Computed values

Crystal, Space group, System, Functional, Result, expt.
skippenite (Bi2Se2Te), -, "uniaxial [11-20] strain of +1.6%, laterally clamped", DFT (LDA), strain-induced change in total energy 2.037 meV atom⁻¹; uniaxial stress (tension positive) 1.380 GPa, -
SnPb2S3, I4/mmm, -0.75% uniaxial strain along [001], DFT-PBE, cell volume per atom 26 Å³ per atom, -
GeSiC2, P-6m2, at a pressure of 4 GPa, GFN1-xTB (tight binding), cell volume per atom 15 Å³ per atom, -
face-centered cubic Au, -, -, PW91, cell volume per atom 18 Å³ per atom, "volume = 16.88 Å³/atom (293 K, diffraction)"